First-principles data

PBE run on ordered Sn0.5Ge0.5Se0.5Te0.5 (R3m) finished: average electron effective mass = 0.36 m₀
PBE+D3(BJ) run on Y2Bi2Se3Te3 (Cm) finished: hole effective mass (harmonic mean over directions) = 0.377 m₀
PBE run on WMoN (I4_1md) finished: electronic density of states near the Fermi level (within about 0.2 eV) = 0.657 states/eV per atom
rSCAN run on cubic strontium difluoride (Fm-3m) (remark: doubtful: it includes the strain energy of another functional's geometry) finished: formation enthalpy = -4.23 eV atom⁻¹ [experiment: formation enthalpy -1216.3 kJ/mol (298 K)]
optB88-vdW run on MnBi2Te4 (R-3m), sheet, layer number N = 1 finished: E_vac − E_CBM = 4.01 eV
r2SCAN run on (11-20) ordered Ga0.5Al0.5As surface (R3m), thickness t = 8.0 Å finished: specific surface energy = 0.78 J/m²
PBEsol run on BaNi2As2 (C2/m) finished: lattice parameter a = 12.03 Å, b lattice parameter = 4.119 Å, cell parameter along the c axis = 4.155 Å, density = 6.917 g/cm3, nearest-neighbor distance averaged over all atoms = 2.529 Å, lattice parameter β (conventional cell) = 109.4 degrees
PBEsol run on spinel Cr2MnO4 (remark: not the ground state) finished: cell volume per atom = 10.7 Å3/atom [experiment: volume 10.72 Å³/atom (diffraction)]
LDA run on Ge2SbBiSe5 (P3m1), sheet, layer number N = 1 finished: cleavage energy = 0.27 J/m²
PBE+D3(BJ) run on LuLaTe6 (Amm2) finished: cell volume per atom = 29.7 Å3/atom
PBE run on Mn2CoNi (P4/mmm), (110) surface, 8.1 Å film (remark: doubtful: it includes the strain energy of another functional's geometry) finished: specific surface energy = 2.41 J/m²
r2SCAN run on NbSi2C3 (P3m1), (11-20) surface, 4.7 Å film finished: work function = 4.39 eV
PBEsol run on ZrSn2PtSe8 (P2/m), sheet, layer number N = 1 finished: theoretical electronic band gap = 0.32 eV
PBE run on cubic gallium monoarsenide finished: cell volume per atom = 23.7 Å3/atom [experiment: volume 22.59 Å³/atom (diffraction)]
PBE run on (111) K2PtCl6-type Rb2WCl6 surface, thickness t = 22.7 Å (remark: doubtful: it includes the strain energy of another functional's geometry) finished: specific surface energy = 0.05 J/m²
r2SCAN run on tin(IV) oxide (P3_121) (remark: doubtful: it includes the strain energy of another functional's geometry) finished: formation enthalpy = -1.51 eV atom⁻¹ [experiment: SnO2 (tetragonal, P42/mnm): formation enthalpy -580.7 kJ/mol (298 K)]
PBEsol run on ordered Sn0.125Ge0.875 (I-42m), neutral V(Sn), supercell of 32 atoms finished: theoretical energy gap between occupied and unoccupied states = 0.000 eV
vdW-DF-cx run on portlandite (CaH2O2), sheet, layer number N = 1 finished: valence band maximum below the vacuum level = 4.96 eV
PBE run on Cs4HFI2 (Cmmm), Cl(F), 1 in every 4 substituted finished: theoretical largest gap near E_F = 2.921 eV, theoretical energy gap between occupied and unoccupied states = 2.921 eV
PBEsol run on CoCuSi2, (010) film, around 11 Å in thickness, indices relative to the ordered structure's axes finished: work function = 4.07 eV
MACE-MPA-0+D3(BJ) (machine-learned potential) run on ordered CuGa0.5Al0.5O2 (P-3m1), Si(Ga), 1 in every 4 substituted finished: substitution energy = -1.61 eV
PET-MAD-S 1.6 (machine-learned potential) run on In2Ga3As5 (C2) finished: cell volume per atom = 24.9 Å3/atom
PBEsol run on Lu2Zn17 (R-3m), Cd(Zn) (10-fold site), 1 in every 34 substituted finished: substitution energy = 0.73 eV
PBEsol run on In2GaAs3 (I-4m2), (100) surface, 6.3 Å film finished: valence band maximum below the vacuum level = 4.87 eV